formula & symmetry & case & experiment & functional & result \\
\hline
Co3NaO6 & Cmcm, orthorhombic & - & - & r2SCAN & ΔE$_{f}$ -1.34 eV/atom \\
Ba3Ta2O8 & R-3m & - & - & r2SCAN & magnetization M 0.00 Bohr magnetons per atom \\
orthorhombic yttrium copper selenide YCuSe$_{2}$ & Pnma & (001) surface & - & r2SCAN & surface energy 0.42 J/m² \\
Ni3Sn-type InNi$_{3}$ & - & (10-10) surface, slab: large & - & RPBE & adsorption energy of atomic hydrogen at the GGA-RPBE level -0.43 eV \\
monoclinic lead niobium oxide PbNb$_{8}$O$_{21}$ & P2/c & - & - & r2SCAN & ΔE$_{f}$ -2.80 eV/atom \\
trigonal Ti$_{6}$Al$_{4}$Na$_{2}$RbN$_{13}$ & P3m1 & - & - & r2SCAN+rVV10 & energy above the convex hull of competing phases 35 meV/atom \\
monoclinic niobium iron nickel silicide Nb$_{4}$Fe$_{5}$Ni$_{2}$Si & C2/m & (112) surface & - & r2SCAN & work function Φ 4.16 eV \\
orthorhombic calcium protactinium nitride CaPa$_{3}$N$_{4}$ & Cmmm & treated as non-magnetic & - & r2SCAN & crystallographic density D$_{x}$ 10.92 g/cc; crystal binding energy relative to isolated atoms 6.71 eV/atom; DOS at the Fermi level 0.70 per eV per atom \\
Zr5In7Al5Sn3 & F222 & - & - & LDA & modulus of rigidity (G) 69 GPa; Young modulus 169 GPa \\
MgO & P63/mmc & - & MgO (Fm-3m): bulk modulus 164 GPa & r2SCAN & bulk modulus B 164 GPa \\
CsMgPO4 & Pnma & - & - & HSE06 & calculated direct band gap 6.18 eV; crystallographic density D$_{x}$ 3.42 g/cc; energy above the convex hull of competing phases -58 meV/atom \\
tetragonal LiCs$_{3}$Ge$_{4}$O$_{10}$ & P-42$_{1}$m & (001) surface & - & r2SCAN & surface energy 0.40 J/m² \\
orthorhombic indium tin oxide In$_{2}$SnO$_{5}$ & Pnma & - & - & r2SCAN & crystallographic density D$_{x}$ 7.07 g/cc; energy above the convex hull of competing phases 77 meV/atom; crystal binding energy relative to isolated atoms 4.56 eV/atom \\
cubic lithium iridium arsenide Li$_{4}$Ir$_{7}$As$_{6}$ & Im-3m & - & - & r2SCAN & bulk modulus B 171 GPa \\
GaAs & P42/mnm & (110) surface & GaAs (F-43m): surface energy 0.76 J/m² (single crystal, (110) face, double cantilever beam) & r2SCAN & surface energy 0.60 J/m² \\
trigonal SnSi$_{35}$C$_{36}$ & P3m1 & (10-10) surface, against: water & - & HSE06, as a correction to r2SCAN+rVV10 & HSE06 ionisation potential (IP) 6.05 eV; HSE06 electron affinity 2.93 eV \\